DFT results

When TiTaO4 [C2] is calculated with r²SCAN+U, the site magnetic moment (max.) is 0.68 μ_B. We ran DFT (r2SCAN) on Na3Sc3C2Cl4 [P-3m1] and found that its bulk modulus K is 65 GPa. When NaTl3 [P63/mmc] is calculated with DFT (r2SCAN), the mass per unit volume is 9.37 g/cc, the energy relative to competing phases is -12 meV/atom, the energy of cohesion is 1.93 eV atom⁻¹ and the DOS at E_F is 0.48 per eV per atom. We ran PBE0 on RbCuF4 [P42/m] and found that its average volume per atom is 28.5 Å³/atom. Experiment gives SnO (P4/nmm) a volume of 17.48 Å³/atom (diffraction). When tin(II) oxide [Pmn21] is calculated with r²SCAN+rVV10, the average volume per atom is 19.0 Å³/atom. When FeBe5 [F-43m] (non-spin-polarized) is calculated with DFT (r2SCAN), the E_f is 0.03 eV atom⁻¹. When MnOF [Pna21] is calculated with r²SCAN+U, the average volume per atom is 10.6 Å³/atom. When Cs2NaP7 [Cc] is calculated with r²SCAN+rVV10, the magnetic moment is 0.00 μB/atom. We ran DFT (r2SCAN) on Ti2FeCo [Fm-3m] and found that its site magnetic moment (max.) is 1.46 μ_B, its μ_0M is 0.21 T and its abs(P(E_F)) is 56 %. We ran DFT (r2SCAN) on Ra2LaTaO6 [C2/m] and found that its E_f is -3.32 eV atom⁻¹. We ran hybrid DFT (HSE06) on LiSmS2 [R-3m] (remark: 4f levels left out) and found that its computed min. direct gap is 3.09 eV. When Ti2In [P-3m1] is calculated with DFT (r2SCAN), the magnetic moment is 0.27 μB/atom.